{"compound": "ZnPbF6", "space_group": "R-3", "method": "hybrid DFT (HSE06)", "theoretical bandgap [eV]": 3.25}
{"compound": "AlB2-type manganese diboride", "space_group": "P6/mmm", "system": "+3.38% shear deformation between [0001] and [11-20]", "method": "SevenNet-l3i5 (machine-learned potential)", "maximum zone-centre vibrational frequency of the computational cell [cm^-1]": 895.1, "strain energy per atom [meV/atom]": 1.225, "shear stress [GPa]": 1.552}
{"compound": "LaZn2GaGe", "space_group": "Imm2", "method": "WC", "theoretical bandgap [eV]": 0.00}
{"compound": "Nb2Co2GaBi", "space_group": "I-42d", "method": "DFT (r2SCAN)", "cell volume per atom [A^3/atom]": 16.9}
{"compound": "Fe3Se4 (triiron tetraselenide)", "space_group": "Fd-3m", "system": "under an applied pressure of 5 GPa", "method": "hybrid DFT (HSE06)", "remark": "doubtful: the cell isn't fully relaxed", "net magnetization [μ_B/atom]": 1.71, "lab value": "Fe3Se4 (ordered NiAs type, C2/m) at ambient pressure: saturation moment per atom 0.0986 μB"}
{"compound": "Zr3Ru6Sn2Ge", "space_group": "Immm", "method": "DFT (PBEsol)", "electronic density of states near the Fermi level (within about 0.4 eV) [states/eV per atom]": 0.224, "shear modulus (VRH average) [GPa]": 107.6, "Hill-averaged Young's modulus [GPa]": 277.1, "maximum zone-centre vibrational frequency of the computational cell [cm^-1]": 246.2, "alloy formation enthalpy from the Fm-3m parent compounds ZrRu2Sn and ZrRu2Ge [meV/atom]": 9.614, "VRH Poisson's ratio": 0.287}
{"compound": "MgCd3Ge2O8", "space_group": "R-3m", "method": "DFT (PBEsol)", "remark": "doubtful", "average high-frequency dielectric constant": 4.731, "average lattice thermal conductivity at 300 K [W/(m K)]": 6.963, "κ_lat ⊥ c at 300 K [W/(m K)]": 6.271, "c-axis phonon thermal conductivity κph at T = 300 K [W/(m K)]": 8.348, "mean phonon thermal conductivity κph at 300 K, excluding phonon-isotope scattering [W/(m K)]": 7.086, "mean long-wavelength refractive index": 2.175}
{"compound": "MoNb2N3", "space_group": "P6_3/mmc", "method": "MACE-MPA-0 (machine-learned potential)", "remark": "without LO-TO splitting", "highest Γ-point phonon frequency [cm^-1]": 584}
{"compound": "Zr2Ir3Ga2", "space_group": "R-3m", "method": "DFT (r2SCAN)", "cell volume per atom [A^3/atom]": 17.5}
{"compound": "PtRh2Zn", "space_group": "Cmmm", "method": "DFT (r2SCAN)", "cell volume per atom [A^3/atom]": 14.0}
{"compound": "WSnO4", "space_group": "Pnna", "system": "+2.25% biaxial strain in the (100) plane", "method": "DFT (PBEsol)", "cell volume per atom [A^3/atom]": 14.1, "lab value": "unstrained WSnO4 (Pnna): volume 13.65 Å³/atom (diffraction)"}
{"compound": "CsKPdI4", "space_group": "Pmmm", "method": "SevenNet-l3i5 (machine-learned potential)", "shear modulus (VRH average) [GPa]": 3.70, "Hill-averaged Young's modulus [GPa]": 9.44, "maximum zone-centre vibrational frequency of the computational cell [cm^-1]": 171.2, "VRH Poisson's ratio": 0.277, "polycrystalline P-wave velocity [km/s]": 1.780, "transverse sound velocity vt of the polycrystalline aggregate [km/s]": 0.989}
{"compound": "CuAlSTe", "space_group": "I2_12_12_1", "method": "DFT (r2SCAN)", "bulk modulus [GPa]": 67}
{"compound": "Mg2HgSn", "space_group": "Fm-3m", "method": "DFT (PBEsol)", "polycrystalline P-wave velocity [km/s]": 3.333, "transverse sound velocity vt of the polycrystalline aggregate [km/s]": 1.698, "elastic-constant Debye temperature TD [K]": 202.3}
{"compound": "Sb4Se4TeS", "space_group": "P2/m", "method": "r2SCAN+rVV10", "remark": "doubtful: the gap is so narrow that the bands may be inverted", "hole effective mass (harmonic mean over directions) [mₑ]": 0.182}
{"compound": "PdSeO3", "space_group": "P21/m", "system": "-2.4% biaxial strain in the (001) plane", "method": "DFT (LDA)", "strain energy per atom [meV/atom]": 2.467, "⟨σ∥⟩ (tension positive) [GPa]": -1.034}
{"compound": "Na3GaP2O8", "space_group": "C2/m", "method": "SevenNet-0+D3(BJ) (machine-learned potential)", "lowest Γ-point phonon frequency excluding acoustic modes (imaginary reported as negative) [cm^-1]": 63.12}
{"compound": "L12 NbRh3", "system": "+3% equibiaxial strain in (110)", "method": "DFT (r2SCAN)", "remark": "without LO-TO splitting", "highest Γ-point phonon frequency [cm^-1]": 228}
{"compound": "TaRh2", "space_group": "Cmmm", "system": "+1.6% equibiaxial strain in (001)", "method": "DFT (PBEsol)", "electronic density of states near the Fermi level (within about 0.2 eV) [states/eV per atom]": 0.473, "strain energy per atom [meV/atom]": 8.704, "⟨σ∥⟩ (tension positive) [GPa]": 5.917}
{"compound": "Ir4PdAuZn6", "space_group": "I4/mmm", "method": "DFT (PBEsol)", "remark": "without LO-TO splitting", "highest Γ-point phonon frequency [cm^-1]": 240}
{"compound": "ordered Y2In0.5Al0.5", "space_group": "P-6m2", "system": "cell parameters taken from Sc4InAl", "method": "PET-OMat-S (machine-learned potential)", "lowest Γ-point phonon frequency excluding acoustic modes (imaginary reported as negative) [cm^-1]": 54.42}
{"compound": "Li3WO3F3", "space_group": "R3", "method": "hybrid DFT (HSE06)", "lowest Γ-point phonon frequency excluding acoustic modes (imaginary reported as negative) [cm^-1]": 151.7}
{"compound": "MoPd3Se8", "space_group": "R-3", "method": "DFT (PBEsol)", "electronic density of states near the Fermi level (within about 0.4 eV) [states/eV per atom]": 0.580, "shear modulus (VRH average) [GPa]": 39.64, "Hill-averaged Young's modulus [GPa]": 106.1, "maximum zone-centre vibrational frequency of the computational cell [cm^-1]": 242.7, "alloy formation enthalpy from the Pbca parent compounds PdSe2 and MoSe2 [meV/atom]": -60.26, "VRH Poisson's ratio": 0.338}
{"compound": "HfZrS3Te", "space_group": "P3m1", "system": "+0.75% biaxial strain in the (0001) plane", "method": "rVV10", "lowest Γ-point phonon frequency excluding acoustic modes (imaginary reported as negative) [cm^-1]": 25.01}
{"compound": "Sc2BiS4", "space_group": "C2/m", "method": "DFT (r2SCAN)", "ρ_calc [g cm⁻³]": 4.167, "avg. NN distance rNN [Å]": 2.598, "a-axis lattice constant [Å]": 14.85, "lattice parameter b [Å]": 3.620, "cell parameter along the c axis [Å]": 6.589, "conventional unit-cell parameter β [degrees]": 106.1}
{"compound": "Ta3P5", "space_group": "Cmcm", "system": "+3% equibiaxial strain in (010)", "method": "HISS+SOC", "electronic density of states near the Fermi level (within about 0.4 eV) [states/eV per atom]": 0.359, "strain energy per atom [meV/atom]": 19.99, "⟨σ∥⟩ (tension positive) [GPa]": 5.436}
{"compound": "CsIBr6", "space_group": "R-3m", "method": "DFT (r2SCAN)", "remark": "doubtful", "electron effective mass m* [mₑ]": 0.45}
{"compound": "BaAu2GeTe4", "space_group": "I222", "method": "DFT (PBEsol)", "remark": "doubtful: it relaxed to a cell whose proportions differ from the given one's by over 8%; without LO-TO splitting", "highest Γ-point phonon frequency [cm^-1]": 216}
{"compound": "NbWAl", "space_group": "Cmcm", "method": "optB88-vdW", "electronic density of states near the Fermi level (within about 0.2 eV) [states/eV per atom]": 0.420}
{"compound": "Mg2BeHgZn2S6", "space_group": "C2", "method": "hybrid DFT (HSE06)", "remark": "doubtful: it includes the strain energy of another functional's geometry", "E_form [eV/atom]": -1.03}
{"compound": "γ-caesium lead triiodide", "space_group": "Pnma", "system": "-1.6% [100] uniaxial strain", "method": "DFT (r2SCAN)", "remark": "without LO-TO splitting", "highest Γ-point phonon frequency [cm^-1]": 116}
{"compound": "Ca4SnAs7", "space_group": "Cm", "method": "SevenNet-l3i5 (machine-learned potential)", "cell volume per atom [A^3/atom]": 24.3}